Calculated properties

La3Al (Pm-3m) / MACE-MPA-0 (machine-learned potential) / incompressibility: 36 GPa
HfPtS2Se2 (P2/m), +2.25% shear strain between [001] and [010] / GW (G₀W₀@PBE) / calculated direct gap E_g,dir: 1.311 eV
rock-salt GeS / PW91 / atomic volume: 20.1 Å^3/atom [expt.: GeS (Pnma): volume = 20.48 Å³/atom (diffraction)]
TaMo3S8 (tantalum molybdenum sulfide) (Imm2, No. 44), +0.5% strain applied along the [001] axis / PBE+D3(BJ) (remark: doubtful) / density of electronic states g(E) within roughly 0.4 eV on either side of the Fermi level: 0.228 states/eV per atom
HfWCN (R3m) / SCAN (remark: doubtful: it includes the strain energy of another functional's geometry) / E_form: -0.73 eV per atom
Tl2NiF5 (thallium nickel fluoride) (Cmcm, No. 63) / PBE+U / maximum local spin moment: 1.780 Bohr magnetons
ordered Ga0.25Al0.75Se (I-42m, No. 121) / PBEsol / density: 4.414 g/cc / nearest-neighbor distance averaged over all atoms: 2.567 Å / unit-cell parameter a: 7.613 Å / cell length c: 6.056 Å / mean bond length between the Se site and its 2 nearest neighbours: 2.419 Å
Ba2VNbO6 (barium vanadium niobium oxide) (P4/mmm, No. 123) / MS2 / density of electronic states g(E) within roughly 0.2 eV on either side of the Fermi level: 0.232 states/eV per atom / spin polarisation of the electronic states near the Fermi level: 83.22 %
TaNbAsN (Pc, No. 7) / PET-OMat-S (machine-learned potential) / wavenumber of the lowest-lying optical phonon at the Brillouin zone centre (negative if imaginary): 111.2 cm⁻¹
Zr2HfGeSi2N8 (Cm, No. 8) / MACE-MPA-0 (machine-learned potential) / incompressibility: 133 GPa
Re2MoO9 (rhenium molybdenum oxide) (Cmmm, No. 65) / CHGNet 0.3.0 (machine-learned potential) / VRH shear modulus G: 78.91 GPa / Young's modulus (Voigt–Reuss–Hill average): 199.7 GPa / ν_VRH: 0.266 / longitudinal wave velocity of the polycrystalline aggregate: 6.639 km s⁻¹ / polycrystalline transverse sound velocity: 3.750 km s⁻¹ / Debye temperature (elastic): 502.4 K
intermetallic MnFeNi2 (P4/mmm, No. 123), biaxially strained by -3% in the (001) plane / PBEsol / calculated energy gap: 0.00 eV
delta-AuSn (P63/mmc, No. 194) / PBE+D3(BJ) / calculated energy gap: 0.00 eV [expt.: band gap = 0 eV (B8_1, a metal, no gap)]
Se (C2/m, No. 12), P = 1.5 GPa / SCAN (remark: doubtful: the k-mesh, or the interpolation on it, may be too coarse) / total DOS at the Fermi energy: 0.073 states/eV per atom
NbS2 (niobium sulfide), freestanding sheet, +3% in-plane uniaxial strain perpendicular to the shortest lattice vector, other dimensions fixed / PBE / nearest-neighbor distance averaged over all atoms: 2.489 Å / distance between the outermost atomic planes: 3.091 Å / shortest center-to-vertex distance in the S coordination polyhedron: 2.489 Å / maximum first-shell S–neighbour separation r_max: 2.507 Å
Ce2YScO6 (cerium yttrium scandium oxide) (P3m1, No. 156), P = 6 GPa / PBEsol / maximum local spin moment: 0.875 Bohr magnetons
GeSSe (C2, No. 5) / PET-OMAD-S (machine-learned potential) / E_form: -0.22 eV per atom
CdZn5OTe5 (P3m1) / r2SCAN+D3(BJ) / E_form: -0.50 eV per atom
ordered ZnS0.5Se0.5 (R3m, No. 160), +1.5% strain applied along the [1-100] axis / Stillinger-Weber (force field) / strain energy per atom: 1.252 meV atom⁻¹ / uniaxial stress (tension positive): 1.243 GPa
CsRbMnCl4 (cesium rubidium manganese chloride) (I4mm, No. 107), ferromagnetic (101) sheets with alternating magnetization / PBE / density: 3.113 g/cc / nearest-neighbor distance averaged over all atoms: 2.795 Å
Y3Sc2InN6 (P3m1), +1% biaxial strain in the (0001) plane / HSE06 / calculated direct gap E_g,dir: 2.150 eV
BaSnP2O8 (P-3m1, No. 164) / PET-OMat-S (machine-learned potential) (remark: without LO-TO splitting) / highest phonon wavenumber at q = 0 (without LO–TO splitting): 1137 cm⁻¹
Cr2Ge2O7 (C2/m, No. 12) / PBE+U / E_form: -2.14 eV per atom
Ti3Cr3S (titanium chromium sulfide) (Cm, No. 8) / PET-MAD-S 1.6 (machine-learned potential) / atomic volume: 14.0 Å^3/atom
La2PN (P4/mmm) / MACE-MPA-0 (machine-learned potential) / atomic volume: 23.2 Å^3/atom
Sn2SiGe7C10 (C2), +1.5% shear strain between [100] and [001] / GFN1-xTB (tight binding) / calculated energy gap: 2.37 eV
PtS2 (platinum sulfide), freestanding sheet / PBEsol / conduction band minimum below the vacuum level: 4.59 eV
PbSnS2 (P3m1) / rev-vdW-DF2 (remark: doubtful) / m_e*: 0.42 mₑ
ordered Hf0.5Zr0.5SiO4 (I-4m2, No. 119), (110) plane strained biaxially by +2%, remaining dimensions unchanged / PBEsol / calculated energy gap: 4.53 eV
intermetallic AgIn2Sn2 (I4/mmm, No. 139) / optB88-vdW / wavenumber of the lowest-lying optical phonon at the Brillouin zone centre (negative if imaginary): 26.81 cm⁻¹
WAs2 (tungsten arsenide) (I4/mmm, No. 139) / PBE+D3(BJ) / wavenumber of the lowest-lying optical phonon at the Brillouin zone centre (negative if imaginary): 139.5 cm⁻¹
zinc-blende GaP (F-43m), +1% biaxial strain in the (110) plane / PW91 / harmonic mean of the directional hole effective masses: 0.183 mₑ / strain energy per atom: 2.170 meV atom⁻¹ / mean in-plane stress σ_∥ (positive = tensile): 1.682 GPa [expt.: unstrained GaP (F-43m): hole mass = 0.5 m_e (mean value)]